PBEsol, with HSE06's band energies run on trigonal Ag1 Pt2 Sn3 Tm1 Zr2 (No. 156), carriers: holes finished: μh (best axis, full matrix elements) = 160 cm²/Vs, hole mobility perpendicular to the c axis in a tetragonal, trigonal or hexagonal crystal = 160 cm²/Vs, c-axis hole mobility (tetragonal, trigonal or hexagonal crystal) = 26 cm²/Vs, weighted hole mobility μ(m*_DOS/me)^(3/2) = 210 cm²/Vs, τm (holes) = 39 fs, magnitude of the Seebeck coefficient at a hole concentration of 10¹⁸ cm⁻³ in that model = 490 μV/K
r2SCAN+U with independent particles and r2SCAN+U's gap, where absorption reaches 1 per μm run on Ra2CuO3 (Cmcm) (remark: by direct transitions alone, 0.08 eV above the indirect gap) finished: photon energy at which the absorption coefficient reaches 1 μm⁻¹ = 1.52 eV
hybrid DFT (HSE06) run on post-perovskite CaPtO₃ finished: calculated direct band gap = 3.27 eV, crystal density = 8.29 g cm⁻³, energy above the convex hull of competing phases = 12 meV per atom
DFT (r2SCAN) run on tetragonal Al1 Ge2 O6 Tl1 (1 1 0) surface (No. 88) finished: E_vac − E_VBM = 6.07 eV
hybrid DFT (HSE06) run on rhombohedral BiAlO₃ finished: calculated direct band gap = 4.14 eV
DFT (r2SCAN) run on trigonal C1 O1 Re3 (No. 164) finished: E_f = -0.45 eV/atom
DFT (r2SCAN) run on rhombohedral ordered In₀.₅Al₀.₅S (No. 160) finished: calculated Kane energy parameter of the lowest vertical band-to-band transition = 2.78 eV
hybrid DFT (HSE06) run on rhombohedral LuCuO₂ (lutetium copper oxide) (No. 166), temperature: 300 finished: HSE06 lattice thermal conductivity κ_lat in the c direction at 300 K from the phonon Boltzmann equation = 34.63 W/m-K
r2SCAN+rVV10 run on cubic lithium phosphide (No. 223) finished: V/N = 13.3 Å^3/atom; vs experimental value: Li3P (P63/mmc): volume 14.63 Å³/atom (167 K, diffraction)
DFT (r2SCAN) run on cubic Sr₄TiTa₃O₁₂ (strontium titanium tantalum oxide) (No. 229), (2 1 1) surface finished: work function = 3.04 eV
DFT (r2SCAN) run on monoclinic CaHf₂N₃ (calcium hafnium nitride) (No. 12) finished: incompressibility = 215 GPa
DFT (r2SCAN) run on ZrTiB4 (P6/mmm) finished: incompressibility = 250 GPa
DFT (r2SCAN) run on orthorhombic Pd₄SnAs (palladium tin arsenide) (No. 62) finished: crystal density = 10.55 g cm⁻³, energy above the convex hull of competing phases = 19 meV per atom, atomization energy per atom = 4.21 eV/atom, density of states at the Fermi level = 0.29 per eV per atom
r2SCAN+rVV10 run on triclinic InNbI₃ (indium niobium iodide) (No. 2) finished: E_f = -0.46 eV/atom
DFT (r2SCAN) run on CsLuW2O8 (P-3m1) finished: magnetic moment = 0.00 μB/atom
perturbation theory (r2SCAN+U) run on AgCu3O2 (I4132), temperature: 600, bands: hse06, carriers: holes, doping: 19 finished: clamped-ion permittivity ε∞ used for AMSET transport calculations = 6.6
an independent-particle absorption spectrum (r2SCAN+rVV10, shifted to HSE06's gap) run on cubic Cs1 P2 Sc1 Se6 (No. 198) finished: long-wavelength birefringence in the independent-particle approximation = 0.000, polarization anisotropy of the absorption onset = 0.00 eV, index of refraction n(λ → ∞) at the independent-particle level = 2.45, IPA optical dielectric constant = 6.02, calculated optical absorption edge minus bandgap = 0.47 eV
HSE06+D3 run on orthorhombic diboron trisulfide (No. 36) finished: magnetic moment = 0.00 μB/atom
hybrid DFT (HSE06) run on cubic PbTh₇O₁₆ (lead thorium oxide) (No. 225) finished: V/N = 14.3 Å^3/atom
hybrid DFT (HSE06) run on trigonal F1 Hf4 In2 N8 Na3 (No. 156) finished: magnetic moment = 0.00 μB/atom
DFT (r2SCAN) run on cubic perovskite barium ruthenate (1 1 1) surface (No. 221) finished: surface energy σ = 1.23 J/m²
r2SCAN+D4 run on monoclinic vanadium(V) oxide (No. 9) finished: crystal density = 3.31 g cm⁻³, energy above the convex hull of competing phases = 20 meV per atom; vs experimental value: V2O5 (orthorhombic, Pmmn): density 3.35 g/cm³ (theoretical density)
DFT (r2SCAN) run on tetragonal Ba2 F1 Hf1 O4 Rb1 (3 0 1) surface (No. 140) finished: surface energy σ = 0.68 J/m²
DFT (r2SCAN) run on La2TiNbO3N3 (R3), (02-21) surface finished: surface energy σ = 1.41 J/m²